First-principles data

Task: estimate the rigid-ion Morse (force field) result for SrCaTi2SnO8 in Cm.
Answer: atomic volume 13.7 Å³/atom

Q: What does GGA-PBEsol give for ScCu₂Ga₃ in P6/mmm?
A: The atomic volume is 15.1 Å³/atom.

Q: What does HSE06 hybrid DFT give for W₃Fe in Fm3̄m (remark: not the ground state)?
A: The atomic volume is 15.1 Å³/atom.

Q: What does optB88-vdW give for 3R-NbSe₂ (uniaxial strain ε = -0.5% along [112̄0])?
A: The atomic volume is 22.8 Å³/atom.
Experimentally, unstrained NbSe2 (R3m) has a volume of 21.62 Å³/atom (diffraction).

Q: What does MS-PBEl give for CsCdTlCl₆ in P312?
A: The atomic volume is 37.1 Å³/atom.

Task: estimate the AM05 result for Y₂Pt₂Sn in Immm.
Answer: atomic volume 21.4 Å³/atom

Task: estimate the ωB97X result for CdZn₂O₃ in P3m1.
Answer: atomic volume 13.6 Å³/atom

Q: What does r2SCAN meta-GGA give for YOsGe₃ in I4mm?
A: The atomic volume is 19.2 Å³/atom.

Q: What does HISS+SOC give for Mg₂Zn₃S₃Se₂ in R3m?
A: The atomic volume is 22.0 Å³/atom.

Task: estimate the BEEF-vdW result for SrNiGe₂ in R3̄m.
Answer: atomic volume 21.0 Å³/atom

Q: What does PET-OMat-S+D3(BJ) (machine-learned potential) give for alpha-AgAlO₂ ((0001) plane strained biaxially by +0.5%)?
A: The atomic volume is 11.1 Å³/atom.
Measurements on unstrained AgAlO2 (P63/mmc) find a volume of 11.09 Å³/atom (diffraction).

Task: estimate the MS0 result for InNbCu₄ in F4̄3m.
Answer: atomic volume 13.8 Å³/atom